DFT results

We ran B2GP-PLYP-D3(BJ)//ωB97X-D3(BJ) on the gas-phase dissociation BMe2F → BMeF + CH3 (remark: not checked against measurements) and found that its 0 K bond dissociation energy is 4.43 eV. When an O atom (bonded to 4 In; 2.81 Å from the defect) at an O vacancy holding two H (charge +2; as one H on metal and a hydroxyl; the missing O was bonded to 1 In and 2 Ga; nearest metals Ga at 1.6 Å, In at 2.1 Å, Ga at 2.7 Å, Ga at 3.0 Å and In at 3.2 Å) in amorphous In-Ga oxide (In:Ga = 1:1) is calculated with r²SCAN (remark: not checked against measurements; a learned potential made the glass; without the cell's charged background, about 0.2 eV higher per unit of positive charge; with the core hole its sign may differ), the O 1s XPS binding energy shift (initial-state approximation) referenced to the mean of all O sites in the defect-free film is 0.43 eV and the initial-state contribution to the O 1s binding energy shift, referenced to the same atom with no defect present is 0.08 eV. When the reaction CHCHCCHO* → CHCHCCO* + H* on Ru(10-15) is calculated with harmonic transition-state theory on optB88-vdW//rev-vdW-DF2 (remark: the same calculation in rev-vdW-DF2 missed its lab check on barriers), the log10 k_f(200 °C) in s⁻¹ is 6.3, the log10 k_f(300 °C) in s⁻¹ is 7.6, the log10 k_f(400 °C) in s⁻¹ is 8.5 and the log10 of the site-normalized backward rate constant in s⁻¹ at unit coverages, 300 °C is 6.2. When the reaction dmap* + O* → CH3N(CH2)CH2CH(CH3)O* + OH* on Ni(111) (dmap: 1-dimethylamino-2-propoxide) is calculated with rev-vdW-DF2, the d_TS(C-H), breaking bond is 1.50 Å, the H-O bond length in the transition state (forming bond) is 1.23 Å, the modulus of the imaginary harmonic frequency of the transition structure on a rigid slab is 1513 cm-1, the Bader charge on the adsorbate in the transition state (net) is -1.33 e and the ZPE correction to the forward barrier is -0.21 eV. When an excess Al atom in non-crystalline TiO2 (charge +3, mean over cells) is calculated with r²SCAN (remark: not checked against measurements; a learned potential made the glass), the diffusion barrier for 10 Å of travel starting at the global-minimum site is 2.20 eV. We ran rev-vdW-DF2//r²SCAN+rVV10 on the etch step (*Ge)(*GeH)2GeH + HF(g) → (*GeH)2GeHF + *GeH (HF breaking the Ge-Ge back bond) on Ge(110):H (1 H per top Ge) (1.36 nm² cell) (remark: not checked against measurements) and found that its pre-reaction adsorption energy (negative = favorable) is -0.13 eV and its ΔE_rxn from isolated reactants to product is 0.18 eV. When HCl on the Ni/Si-terminated (111) surface of NiSi at an initial Cl coverage of 6.9 atoms nm⁻² (1.16 nm² cell) is calculated with r²SCAN+rVV10//rev-vdW-DF2 (remark: the same calculation in rev-vdW-DF2 missed its lab check on clean surfaces), the adsorption energy (negative values indicate binding) is -0.30 eV and the change in adsorption energy relative to the clean surface (positive = weaker binding) is 0.00 eV. When the reaction Al(CH3)3* → Al(CH3)2* + CH3* on Al/Ni-terminated NiAl(110) precovered with 8.5 CO per nm² (0.94 nm² cell) is calculated with r²SCAN+rVV10//rev-vdW-DF2 (remark: the same calculation in rev-vdW-DF2 missed its lab check on clean surfaces' barriers; the barrier may be far too high, as the top wasn't joined to the reactant; no saddle, as the path falls straight to the products), the energy at the proposed path's maximum minus that of the non-interacting adsorbed products is 0.41 eV. When a Ge dangling bond (backed by three Ge) near the interface of GeO2 on Ge(001) (model 2) (2.3 Å into the Ge from interface 1, total charge 0, reaction: Ge• + H2 → Ge-H + H) is calculated with r²SCAN (remark: one path at one site in one model; the released atom ends up bonded, not free; not checked against measurements), the energy of the initial state with respect to the neutral dangling bond plus free H2 is 0.07 eV, the TS energy referenced to the separated reactants, neutral dangling bond and gas-phase H2 is 1.18 eV and the reaction energy for infinitely separated reactants and products is 1.52 eV. When an unsupported 10-cation-layer slab model of the rutile (P42/mnm) TiO2 (001) surface (bare) is calculated with PBEsol on r²SCAN+rVV10 geometries (remark: not checked against measurements; these methods wrongly put other TiO2 phases below rutile), the energy relative to bulk rutile (P42/mnm) is 344.2 meV per cation. When the zinc–hafnium neutral-atom pair in isolation (lowest electronic state found, relative to the separate atoms) is calculated with scalar-relativistic Hartree-Fock (remark: not checked against measurements; lacks spin-orbit coupling, which matters here), the V(r = 1 Å) is 157.5 eV, the V(r = 1.1 Å) is 100.5 eV, the V(r = 1.2 Å) is 65.36 eV, the V(r = 1.3 Å) is 43.32 eV, the V(r = 1.4 Å) is 29.38 eV and the V(r = 1.5 Å) is 20.39 eV. When a Mo atom (in ClMoO2; bonded to 2 O and Cl, and to O of the surface) of reacted MoO2Cl2 (split into ClMoO2 (on Hf and O) and Cl (on Hf)) on amorphous HfO2 with a surface fluorine density of 6.7 nm⁻² (coverage 0.84 per nm²) is calculated with r²SCAN on r²SCAN+rVV10 geometries (remark: one small patch, and a learned potential made the glass; the surface is metastable, as it has a lower form; other products may be lower; less sure, as electrons probably drifted into a level that the hole pulls down), the Q_Bader of Mo (final state, incl. core-hole charge) is 2.27 e and the number of electrons gained by the adsorbate on core-hole formation from Bader analysis, which overestimates the charge transfer is 0.55. When the gas-phase reaction GeH3(nPr) → GeH2 + C3H8 is calculated with r²SCAN-D4//PBE0-D3(BJ) (remark: the same calculation in ωB97M-V missed its lab check), the single-step enthalpy barrier at 298 K is 225.9 kJ mol⁻¹. We ran r²SCAN+rVV10 on one Sr atom on a perfect, vacancy-free 1T-PtS2 ML sheet (freestanding) (where it lands) (remark: this method missed its lab check) and found that its normal distance to the central plane of the 2D layer is 2.78 Å. We ran rev-vdW-DF2 on the reaction 3 Ni(acac)2(g) + AlCl3(g) + 9/2 H2(g) → Ni3Al(s) + 6 CH3CCC(CH3)O(g) + 3 HCl(g) + 6 H2O(g) (acac: acetylacetonate) (remark: this method missed its lab check, putting depositions too far uphill) and found that its reaction energy from total electronic energies is 12.59 eV, its thermodynamic driving force as ΔG of reaction at 200 °C, each gas at 1 bar is 5.72 eV, its thermodynamic driving force as ΔG of reaction at 300 °C, each gas at 1 bar is 4.30 eV and its thermodynamic driving force as ΔG of reaction at 400 °C, each gas at 1 bar is 2.90 eV. We ran CCSD(T)//ωB97X-D3(BJ) on the process GeHFCl(g) + e⁻ → GeFCl(g) + H⁺(g) + 2e⁻ (remark: not checked against measurements) and found that its E_th (thermochemical, 0 K) is 14.76 eV. When a Ce dopant on a W site (CeW) in 2H-tungsten diselenide (space group P63/mmc, No. 194) is calculated with r²SCAN+rVV10 with HSE06 band edges (remark: not checked against measurements), the zero-phonon line energy E_ZPL for capture of a hole by the defect with charge -2 is 0.77 eV, the reorganisation energy λ for hole capture by a centre of charge -2 is 0.04 eV and the emission FWHM at 300 K for hole capture in charge state -2 is 0.11 eV. We ran scalar-relativistic ωB97M-V on the oxygen–lanthanum neutral-atom pair in isolation (lowest electronic state found, relative to the separate atoms) (remark: not checked against measurements) and found that its V(r = 0.2 Å) is 8123.9 eV, its V(r = 0.25 Å) is 4990.1 eV, its V(r = 0.3 Å) is 3294.1 eV, its V(r = 0.4 Å) is 1629.5 eV, its V(r = 0.45 Å) is 1174.9 eV and its V(r = 0.5 Å) is 861.4 eV. We ran HSE06 on r²SCAN geometries on a Ga atom (bonded to 4 O at 1.80 to 1.85 Å) in amorphous 5:1:6 indium-gallium-zinc oxide (defect-free, quenched sample 2) (remark: such values missed their lab check; a learned potential made the glass) and found that its ⁷¹Ga quadrupole coupling constant (C_Q) is 10.6 MHz. When AuGa (space group Pnma, No. 62) (axes b < a < c) is calculated with r²SCAN, the a-axis lattice constant is 6.165 Å, the b-axis lattice constant is 3.622 Å and the lattice constant c is 6.352 Å. In experiments on AuGa (Pnma), a = 6.267, b = 3.421, c = 6.397 Å (diffraction, on the paper's own axes). We ran RPBE//rev-vdW-DF2 on Al(CH3)2Cl on Al/Rh-terminated RhAl(110) (remark: the same calculation in rev-vdW-DF2 missed its lab check) and found that its adsorption energy (negative values indicate binding) is -0.56 eV and its formation energy ΔE_f with respect to solid aluminum and gaseous CH4, HCl and H2 is -0.31 eV. We ran HISS on N-doped amorphous In-Ga-O (one N_O, In:Ga = 1:2) (at an O site originally bonded to Ga at 1.84 Å, In at 2.11 Å, In at 2.19 Å) (remark: a learned potential made the glass; not checked against measurements, and a related check on crystals missed; a single hole may be bound too weakly; one site in one model; includes a lasting rearrangement of the glass) and found that its effective U parameter (correlation energy) is -0.09 eV. When Al on La's site in hexagonal La2O3 (space group P-3m1) (charge +1, spin 1/2, about Cs symmetry, nucleus: La with 7 O at 2.32 to 2.67 Å, 2.67 Å from the atom with the most spin) is calculated with r²SCAN on HSE06 geometries, the ∫(ρ↑ − ρ↓) dV over the atom's Voronoi cell is 0.012 electrons. We ran ωB97M-V//r²SCAN+rVV10 on the reaction Al* + 3 F* + 3 Hhfac(g) → Al vacancy + Al(hfac)3(g) + 3 HF(g) at a top Al atom (originally bonded to 3 O and 3 F) on fluorinated α-Al2O3(0001) with 15.3×10¹⁴ F/cm² (1.37 nm² cell) (remark: r2SCAN+rVV10 missed its lab check on which materials etch) and found that its overall ΔE per removed atom is 3.08 eV.